Compound; Symmetry; System; Functional; Remark; Result; measured
Sr2ZrHfO6; #87; -; PBE; doubtful: it includes the strain energy of another functional's geometry; total energy with respect to the Amm2 structure -32.75 meV atom⁻¹; -
CuAgCl2; #123; -; mBJ; -; electron effective mass m* 0.38 m_0; -
Sc2TaBiN4; P-6m2; -3% uniaxial strain along [1-100]; PET-OMAD-S (machine-learned potential); -; average volume per atom 12 Å³/atom; -
Fe2PtNi; #25; -; EAM (force field); without LO-TO splitting; ω_max(Γ) 274 cm⁻¹; -
PdMnSb; I-4m2; -; PBE; not the ground state; formation energy per atom -0.2 eV per atom; -
CoZn2V2O8; #15; -; PBE+U; -; average volume per atom 11 Å³/atom; -
PdHg2Zn; #25; +3% biaxial strain parallel to (001); PBE; -; "electronic density of states near the Fermi level (within about 0.2 eV) 0.340 states/eV per atom; average of the two in-plane principal stresses (tension taken as positive) 1.517 GPa"; -
TiSiO4; #65; +1% biaxial (001) strain at constant perpendicular cell length; PBE; -; "mean distance to the closest neighbouring atom 1.850 angstrom; shortest Ti nearest-neighbour distance 1.929 angstrom; first-shell Ti bond distance (max.) 2.047 angstrom"; -
TlCu2Br3; #63; -; r²SCAN; -; orientationally averaged effective hole mass (harmonic average) 1.341 m_0; -
C15 CaPd2; Fd-3m; -; r²SCAN; -; average volume per atom 19 Å³/atom; -
In4GaAs3Sb2; #8; -1.6% biaxial strain parallel to (010); PBEsol; doubtful: the gap is so narrow that the bands may be crossed or inverted; computed VBM–CBM gap 0.0 eV; -
Cu2MnZrF8; #82; -; PBE+U; -; magnetic moment per atom 0.4 Bohr magnetons per atom; -
SnWO5; I4mm; -; PBEsol; -; electron effective mass m* 0.99 m_0; -
IrCo4; #139; -; MACE-MPA-0 (machine-learned potential); -; formation energy per atom 0.1 eV per atom; -
rock-salt YAs; #225; -; AM05; -; average volume per atom 24 Å³/atom; volume 24.21 Å³/atom (diffraction)
GaAl2B3N6; #156; -; PBEsol; -; "softest optical mode frequency at q = 0 (negative if unstable) 104.0 cm⁻¹; average high-frequency dielectric constant 5.086; long-wavelength index of refraction (isotropic average) 2.255; birefringence (n_e − n_o) 0.025"; -
In2GaAs2Sb; #164; -0.8% biaxial strain parallel to (0001); r²SCAN; -; softest optical mode frequency at q = 0 (negative if unstable) 54.75 cm⁻¹; -
AlB3P4; #215; +4.5% uniaxial strain parallel to [111]; LDA; -; "orientationally averaged effective hole mass (harmonic average) 0.311 m_0; strain energy 22.12 meV atom⁻¹; axial stress under uniaxial loading (tensile positive) 11.78 GPa"; -
rock-salt LuSe; #225; -; r²SCAN; doubtful: it includes the strain energy of another functional's geometry; formation energy per atom -1.8 eV per atom; -
SiC; #160; -; PBE; -; formation energy per atom 0.4 eV per atom; SiC (phase not stated): formation enthalpy -65.3 kJ/mol (298 K)
Al; Fm-3m; +1% biaxial strain in the (001) plane; MEAM (force field); -; average volume per atom 17 Å³/atom; unstrained Al (Fm-3m): volume 16.41 Å³/atom (diffraction)
HfSn3S8; -; sheet; GLLB-SC; -; computed VBM–CBM gap 1.9 eV; -
CoCuAl; #216; -; PW91; -; "electronic density of states near the Fermi level (within about 0.2 eV) 1.100 states/eV per atom; Fermi-surface average of v_F 2.495 10⁵ m/s; near-E_F spin polarization -49.76 %; largest local magnetic moment (spin contribution) 0.881 μ_B"; -
AuCdSn2; #164; -; PBE; -; "mass density 8.695 g/cm³; mean distance to the closest neighbouring atom 2.881 angstrom"; -
Hf5Zr2C7; C2/m; -3% biaxial strain in the (100) plane; PBEsol; -; "electronic density of states near the Fermi level (within about 0.4 eV) 0.146 states/eV per atom; strain energy 40.08 meV atom⁻¹; average of the two in-plane principal stresses (tension taken as positive) -18.04 GPa"; -
InSbTe3; -; sheet, fixed BiSbTe3 cell; HSE06; -; computed VBM–CBM gap 0.9 eV; -
NiRhCo2; #166; -; PBEsol; -; "mass density 10.14 g/cm³; mean distance to the closest neighbouring atom 2.474 angstrom; lattice parameter a 2.544 angstrom; lattice parameter c 24.50 angstrom; mean distance between the nickel site and the 12 closest atoms 2.498 angstrom"; -
LiBiS3; #167; -; SevenNet-l3i5 (machine-learned potential); "doubtful: it relaxed to a cell whose proportions differ from the given one's by over 8%; without LO-TO splitting"; ω_max(Γ) 393 cm⁻¹; -
rock-salt ScAs; Fm-3m; -; PBEsol; -; formation energy per atom -1.4 eV per atom; formation enthalpy -65.2 kcal/mol, or -1.41 eV/atom (NaCl structure)
ZrTi6N7; R-3m; at 10 GPa; PBE; -; electronic density of states near the Fermi level (within about 0.4 eV) 0.401 states/eV per atom; -
HfZrO4; #115; +2.4% biaxial strain parallel to (001); PBE; -; "strain energy 20.96 meV atom⁻¹; average of the two in-plane principal stresses (tension taken as positive) 12.05 GPa"; -
LaYFe2O6; #123; -; PBE; -; "electronic density of states near the Fermi level (within about 0.2 eV) 0.486 states/eV per atom; near-E_F spin polarization -60.36 %; largest local magnetic moment (spin contribution) 2.427 μ_B"; -